Crystal & Symmetry & Case & Method & Remark & Result & experiment \\
\hline
CsCaSbCl$_6$ & P312, no. 149 & - & r²SCAN & without LO-TO splitting & top zone-centre optical mode 258 cm⁻¹ & - \\
Cd$_4$HgS$_3$Te$_2$ & R3m, no. 160 & shear strain of +6.75% between the [11$\bar{2}$0] and [1$\bar{1}$00] directions & r²SCAN & without LO-TO splitting & top zone-centre optical mode 284 cm⁻¹ & - \\
cubic trisodium antimonide & Fm$\bar{3}$m, no. 225 & [001] axis strained uniaxially by +1% & GGA-PBEsol & - & cell volume per atom 25.7 Å³ per atom & unstrained Na3Sb (P63/mmc): volume = 29.48 Å³/atom (diffraction) \\
Ir$_2$PtCuAl$_4$ & C222, no. 21 & - & r²SCAN & - & electronic DOS in a window of about ±0.2 eV centered on the Fermi energy 0.297 states/eV per atom & - \\
BiInO$_3$ (bismuth indate) & Pna2$_1$, no. 33 & (010) plane strained biaxially by +1.5% & r2SCAN0 & - & computed minimum direct energy gap 5.418 eV & - \\
Mn$_{10}$PbSi & C2/m, no. 12 & - & GGA-PBEsol & doubtful & lowest optical phonon frequency at Γ (imaginary shown as negative) 64.20 cm⁻¹ & - \\
CsMg$_2$Cd$_2$P$_3$ & R$\bar{3}$m, no. 166 & - & r2SCAN+rVV10 & - & electron effective mass 0.33 m₀ & - \\
4H-Cu & P63/mmc & - & LAK & doubtful & ⟨v$_F$⟩ 10.28 10⁵ m/s & - \\